r²SCAN predicts that the V$_{\mathrm{Te}}^{×}$ defect in a sheet of InSiTe$_{3}$ (30 atoms per supercell) has a vertical distance between the top and bottom atoms of 3.909 angstrom and a largest atomic shift in the host crystal of 0.479 angstrom.
SevenNet-0 (machine-learned potential) predicts that orthorhombic Tl$_{5}$AlGa$_{3}$Hf$_{3}$ (F222, no. 22) has a ΔH$_{f}$ of 0.1 eV/atom.
r²SCAN gives the V$_{\mathrm{N}}^{×}$ defect (site 1 of 4) in rhombohedral NbZr$_{4}$CN$_{4}$ (R3m, no. 160) (30 atoms per supercell) a density of states within about 0.4 eV of the Fermi energy of 0.337 states/eV per atom.
TASK predicts that the V$_{\mathrm{Fe}}^{×}$ defect in cubic PtFe$_{3}$ (Pm$\bar{3}$n, no. 223) (32 atoms per supercell) has a density of states within about 0.4 eV of the Fermi energy of 0.496 states/eV per atom, a spin polarization near E$_{F}$ of -50.13 %, a total spin moment m$_{s}$ of the cell of 73.75 Bohr magnetons and a max. atomic spin moment m$_{s}$ of 3.273 Bohr magnetons.
GAM predicts that tetragonal Pt$_{2}$MoNb$_{5}$ (P$\bar{4}$m2, no. 115) (remark: doubtful: it includes the strain energy of another functional's geometry) has a ΔH$_{f}$ of -0.2 eV/atom.
r²SCAN predicts that monoclinic ordered PbS$_{0.25}$Se$_{0.75}$ (100) (P2$_{1}$/m, no. 11) (film 8.6 angstroms in thickness) has a surface formation energy of 0.3 J/m2.
r²SCAN predicts that triclinic Pb$_{13}$SbSn$_{2}$S$_{16}$ (P1, no. 1) (remark: doubtful) has a max. atomic spin moment m$_{s}$ of 0.071 Bohr magnetons.
MS0 gives orthorhombic AgSe$_{2}$NbO$_{7}$ (Cmcm, no. 63) a calculated widest band gap in the vicinity of the Fermi level of 1.688 eV and a calculated energy gap between occupied and unoccupied states of 1.688 eV. Measurements on it find a band gap of 3.12 eV (powder, 295 K, diffuse reflectance).